When KNCO (No. 160) is calculated with MACE-MPA-0 (machine-learned potential), the ΔHf is -1.13 eV atom⁻¹.
When W₂TiMoS₈ (No. 25) is calculated with LDA, the near-Fermi-level density of states (DOS, window half-width ≈ 0.4 eV) is 0.297 states/eV per atom.
When barium hexafluorostannate (No. 166) is calculated with PBEsol, the lowest zone-center optical phonon frequency (negative if imaginary) is -41.49 cm-1.
We ran r²SCAN on La₂Y₂O₄TeSe (No. 38) and found that its static εr is 26.9.
When ordered Ge₀.₁Sn₀.₉ (No. 160) (+3% biaxial strain parallel to (0001), zero out-of-plane strain) is calculated with SCAN, the near-Fermi-level density of states (DOS, window half-width ≈ 0.2 eV) is 0.114 states/eV per atom.
We ran vdW-DF2 on Li5VO5 (C2/m) (remark: doubtful) and found that its average electron effective mass is 1.33 mₑ.
When Mo₄Al₃ (No. 139) is calculated with HSE12s, the calculated bandgap is 0.00 eV.
When Ca₂MgN₂ (No. 12) ((001) in-plane biaxial strain of +0.5%) is calculated with HSE06, the calculated direct band gap is 1.167 eV, the strain energy is 0.427 meV atom⁻¹ and the average of the two in-plane principal stresses (tension taken as positive) is 0.775 GPa.
We ran r²SCAN on RuPtGeSi (Pmc21) and found that its ΔHf is -0.54 eV atom⁻¹.
We ran PBEsol on mercury(II) tungstate (No. 88) and found that its calculated bandgap is 1.91 eV.
When YCd2SbO6 (R3) (on the lattice of YCd2AsO6) is calculated with rev-vdW-DF2, the calculated direct band gap is 2.341 eV.
We ran HSE06 on ordered Sn₀.₅Ge₁.₅C (No. 156) (at a pressure of 5 GPa) and found that its atomic volume is 16.2 Å^3/atom.
When CaGaAlSe₂S₂ (No. 4) ((010) in-plane biaxial strain of +0.8%) is calculated with HSE06, the calculated direct band gap is 2.410 eV.
We ran PBEsol on ordered Ta₀.₅Nb₀.₅Pt₄ (No. 83) and found that its longitudinal sound velocity vl (polycrystalline) is 4.622 km/s, its S-wave velocity of the polycrystalline material is 2.311 km/s and its Debye temperature ΘD from the average sound velocity is 310.6 K.
When BaPdZn₂ (No. 166) (at the lattice parameters of BaCuZn₂) is calculated with r²SCAN (remark: without LO-TO splitting), the top zone-centre optical mode is 204 cm-1.
We ran HSE06 on HfPt3 (Pm-3m) (on the lattice of VPt3) and found that its lowest zone-center optical phonon frequency (negative if imaginary) is 139.7 cm-1.
We ran HSE06 on MgCrF6 (R-3) (remark: doubtful) and found that its calculated bandgap is 3.10 eV.
When ZnCdCl4 (P2221) is calculated with HSE06+BSE, the binding energy of the lowest Q = 0 exciton is 0.795 eV, the lowest optically allowed excitonic transition energy is 4.174 eV and the n at 589 nm including e–h interaction is 1.875.
When TaCu₃ (No. 187) is calculated with PBEsol, the Debye temperature ΘD from the average sound velocity is 264.4 K.
When ZrSn₂S₅Se (No. 156) is calculated with r2SCAN+D3(BJ), the atomic volume is 23.4 Å^3/atom.
We ran MS0 on SrZrAu2 (P4/mmm) and found that its atomic volume is 23.3 Å^3/atom.
When ScTa5 (P-62m) is calculated with PBEsol, the lowest zone-center optical phonon frequency (negative if imaginary) is -50.43 cm-1.
We ran HSE06 on barium metaniobate (No. 12) (uniaxial strain ε = -2.4% along [001]) and found that its calculated bandgap is 5.00 eV. Experiment gives unstrained BaNb2O6 (C2221) a band gap of 3.77 eV (powder, diffuse reflectance).
We ran r2SCAN+D3(BJ)-ATM on HfSnO₄ (No. 30) (remark: doubtful: it includes the strain energy of another functional's geometry) and found that its ΔHf is -2.84 eV atom⁻¹.